{"formula": "ordered Ge0.5Si0.5O2", "sg": "C2, monoclinic", "case": "+4.5% biaxial strain in the (001) plane, other dimensions held", "xc": "SevenNet-l3i5 (machine-learned potential)", "elastic strain energy [meV atom⁻¹]": 15.03, "mean in-plane stress (negative in compression) [GPa]": 3.219}
{"formula": "Ga2B3N3As2", "sg": "Cm", "xc": "PET-MAD-S 1.6 (machine-learned potential)", "E_f [eV/atom]": -0.21}
{"formula": "Cs2AgInCl6 double perovskite", "sg": "Fm-3m", "case": "+2% uniaxial strain along [111], other dimensions held", "xc": "PBEsol", "remark": "doubtful", "static dielectric constant": 10.5}
{"formula": "C1 Mo1 N3 Ti3", "sg": "Amm2, orthorhombic", "case": "-3% biaxial strain in the (001) plane, other dimensions held", "xc": "PBEsol", "calculated bandgap [eV]": 0.00}
{"formula": "Cd1 O2 Pb1", "case": "two-dimensional crystal, -2% biaxial strain in its plane", "xc": "PBEsol", "hole effective mass (harmonic mean over directions) [m_0]": 0.620, "elastic strain energy [meV atom⁻¹]": 7.100, "average in-plane stress (tensile positive) [N/m]": -1.266}
{"formula": "hexagonal diamond silicon", "case": "+0.5% biaxial strain in the (10-10) plane", "xc": "LAK", "frequency of the lowest Γ-point optical mode (negative values denote imaginary frequencies) [cm-1]": 136.6}
{"formula": "Hg1 P1 Se3", "sg": "C2/m, monoclinic", "xc": "PBE+D3(BJ)", "remark": "doubtful: the gap is so narrow that the bands may be crossed or inverted", "calculated bandgap [eV]": 0.05}
{"formula": "L10 iron palladium", "sg": "P4/mmm, tetragonal", "case": "at 10 GPa", "xc": "WC", "DOS near E_F (about ±0.2 eV) [states/eV per atom]": 0.585, "average electron speed at the Fermi level [10⁵ m/s]": 4.996, "degree of spin polarisation around E_F [%]": -57.23, "maximum local spin moment [μB]": 2.905, "observed": "FePd (P4/mmm) at ambient pressure: ordered moment = 3.01 μB (for Fe, extrapolated from room temperature to 0 K, by neutron diffraction)"}
{"formula": "Al2 N4 Sn1 Zn1", "sg": "Pm, monoclinic", "xc": "WC", "calculated bandgap [eV]": 0.78}
{"formula": "Ba1 F2 Hf1 O2", "sg": "R3m, rhombohedral", "xc": "SevenNet-0 (machine-learned potential)", "K_0 [GPa]": 117}
{"formula": "ordered W0.75Mo0.25Te2", "sg": "Pm, monoclinic", "case": "-3% uniaxial strain along [100]", "xc": "PBE+D3(BJ)", "maximum first-shell bond length around tellurium [Å]": 2.801, "average transverse strain [%]": 1.214}
{"formula": "Rb2TaNbO6", "sg": "Pm", "xc": "r²SCAN", "calculated bandgap [eV]": 2.45}
{"formula": "Al4 Cu1 Pt1", "sg": "P4/mmm, tetragonal", "xc": "r²SCAN", "E_f [eV/atom]": -0.38}
{"formula": "aluminum oxide", "sg": "R3m, rhombohedral", "case": "-0.75% biaxial strain in the (0001) plane", "xc": "r²SCAN", "remark": "without LO-TO splitting", "highest-frequency Γ mode without LO–TO splitting [cm-1]": 894, "observed": "unstrained Al2O3 (corundum, R-3c): highest zone-centre phonon = 751 cm⁻¹ (ceramic, Raman backscattering)"}
{"formula": "bismuth oxyselenide", "sg": "I4/mmm, tetragonal", "xc": "MACE-MPA-0 (machine-learned potential)", "E_f [eV/atom]": -1.10, "observed": "formation enthalpy = -438 kJ/mol, or -0.907 eV per atom (give or take 0.035, at 298 K, from decomposition pressures)"}
{"formula": "hexagonal gadolinia", "xc": "RPBE", "maximum local spin moment [μB]": 6.991}
{"formula": "Zr2GeSiO8", "sg": "Pmmm", "xc": "PBE", "calculated bandgap [eV]": 1.10}
{"formula": "Ca2 Nb1 O6 Sc1", "sg": "Pmm2, orthorhombic", "xc": "MACE-MPA-0 (machine-learned potential)", "K_0 [GPa]": 83}
{"formula": "ordered Mg0.2Zn0.8O", "sg": "C2/m, monoclinic", "case": "+1.5% uniaxial strain along [001]", "xc": "HSE06@PBE", "calculated bandgap [eV]": 3.17, "observed": "Mg0.2Zn0.8O (wurtzite, P63mc): band gap = 3.58 eV (film, 300 K, UV-Vis transmittance and reflectance)"}
{"formula": "Ga1 In10 Sn1", "sg": "C2, monoclinic", "xc": "PBEsol", "remark": "doubtful: it includes the strain energy of another functional's geometry", "E_f [eV/atom]": 0.04}
{"formula": "ordered MgSe0.4Te0.6", "sg": "C2/m, monoclinic", "xc": "PBE0", "calculated bandgap [eV]": 2.16}
{"formula": "rock-salt GeS", "sg": "Fm-3m", "case": "at 5 GPa", "xc": "PET-OMAD-S (machine-learned potential)", "remark": "without LO-TO splitting", "highest-frequency Γ mode without LO–TO splitting [cm-1]": 56}
{"formula": "Fe1 Nb1 O6 Pb2", "sg": "Pmm2, orthorhombic", "xc": "PET-OMat-S (machine-learned potential)", "G_H [GPa]": 23.87, "polycrystalline Young's modulus (Hill) [GPa]": 62.54, "ν_VRH": 0.310, "isotropic aggregate V_P [km s⁻¹]": 3.393, "S-wave velocity of the polycrystalline material [km s⁻¹]": 1.780, "Debye temperature derived from elastic moduli [K]": 242.9}
{"formula": "ordered CdS0.5Se0.5", "case": "two-dimensional crystal, on the lattice of Sn2SSe", "xc": "HSE06", "E_vac − E_CBM [eV]": 4.57}
{"formula": "Ag1 Al1 Ni2", "sg": "Fm-3m, cubic", "xc": "PET-OMat-S (machine-learned potential)", "frequency of the lowest Γ-point optical mode (negative values denote imaginary frequencies) [cm-1]": 162.8}
{"formula": "LaYAl2O6", "sg": "P4/mmm", "xc": "r²SCAN+rVV10", "remark": "doubtful: it includes the strain energy of another functional's geometry", "E_f [eV/atom]": -3.64}
{"formula": "Fe2Co4InGe", "sg": "R-3m", "xc": "r²SCAN", "remark": "doubtful", "DOS near E_F (about ±0.2 eV) [states/eV per atom]": 0.231, "degree of spin polarisation around E_F [%]": 41.91}
{"formula": "Co1 Ni1 O4 Pd2", "sg": "P2/m, monoclinic", "xc": "PBEsol", "lattice parameter a [Å]": 4.910, "b lattice parameter [Å]": 2.833, "lattice parameter c [Å]": 6.124, "density [g/cm³]": 7.980, "⟨d_NN⟩ [Å]": 1.913, "cell angle beta (conventional cell) [°]": 105.5}
{"formula": "PbCaHf2O6", "sg": "P4/mmm", "case": "at 3 GPa", "xc": "PBE", "electron effective mass m* [m_0]": 0.63}
{"formula": "4H-silicon carbide", "case": "+1% biaxial strain in the (11-20) plane", "xc": "PBEsol", "calculated E_g^dir [eV]": 3.142, "observed": "unstrained SiC (cubic, F-43m): smallest direct gap = 6.0 eV (300 K)"}
{"formula": "Ca6 Co1 O12 Pd1 Ti2", "sg": "R32, rhombohedral", "xc": "SevenNet-l3i5 (machine-learned potential)", "average volume per atom [Å^3/atom]": 12.6}
{"formula": "ordered Si0.25Ge0.75", "sg": "Cm, monoclinic", "xc": "MACE-MPA-0 (machine-learned potential)", "E_f [eV/atom]": 0.01}